Computed values

- TiSi2O6 [C222], C222 order with 67% unlike pairs: DFT-LDA unit-cell edge length a 5.124 angstrom, unit-cell edge length b 9.369 angstrom, c-axis lattice parameter 5.798 angstrom, calculated density 2.387 g/cc, mean NN distance 1.634 angstrom
- Ni₂PdPtGe₄ [Pm, #6], -1% biaxial strain parallel to (001): r2SCAN meta-GGA unit-cell edge length a 5.485 angstrom, unit-cell edge length b 3.527 angstrom, c-axis lattice parameter 6.105 angstrom, calculated density 9.976 g/cc, mean NN distance 2.414 angstrom, shortest bond length from Pt to its first coordination sphere 2.405 angstrom
- FeLi₅Si₂O₈ [C2, #5]: PBE+U unit-cell edge length a 7.380 angstrom, unit-cell edge length b 7.486 angstrom, c-axis lattice parameter 6.276 angstrom, conventional unit-cell parameter β 90.40 deg
- Al₄TeSeP₂ [Fmm2, #42]: DFT (PBEsol) unit-cell edge length a 6.232 angstrom, unit-cell edge length b 9.514 angstrom, c-axis lattice parameter 11.21 angstrom, calculated density 3.762 g/cc, mean NN distance 2.467 angstrom, shortest bond length from Al to its first coordination sphere 2.369 angstrom
- In₂Na₂GeS₆ [Cc, #9], ε_[001] = -1.6%, uniaxial: DFT (PBEsol) unit-cell edge length a 12.09 angstrom, unit-cell edge length b 7.938 angstrom, c-axis lattice parameter 12.08 angstrom, calculated density 3.269 g/cc, mean NN distance 2.402 angstrom, shortest bond length from Ge to its first coordination sphere 2.213 angstrom [lab value: In2Na2GeS6 (Cc): a = 12.165, b = 7.821, c = 12.236 Å (single crystal, 293 K, single-crystal X-ray diffraction, on the paper's own axes); unstrained In2Na2GeS6 (monoclinic, Cc): density = 3.255 g/cm³ (from X-ray cell)]
- WZrB₄ [P-6m2, #187]: DFT (PBE) unit-cell edge length a 3.067 angstrom, c-axis lattice parameter 14.92 angstrom, calculated density 8.697 g/cc, mean NN distance 1.980 angstrom
- AlGaO₃ [R3c, #161], ε_[0001] = +0.8%, uniaxial: DFT (PBEsol) unit-cell edge length a 4.882 angstrom, c-axis lattice parameter 13.31 angstrom, calculated density 5.248 g/cc, mean NN distance 1.887 angstrom, shortest bond length from Al to its first coordination sphere 1.880 angstrom, longest Al–X distance (X = first-shell neighbor) 1.973 angstrom
- WGeSi [I4mm, #107], +1% biaxial strain parallel to (001): DFT (PBE) unit-cell edge length a 3.318 angstrom, c-axis lattice parameter 8.049 angstrom, calculated density 10.66 g/cc, mean NN distance 2.645 angstrom, shortest bond length from W to its first coordination sphere 2.667 angstrom, longest W–X distance (X = first-shell neighbor) 2.749 angstrom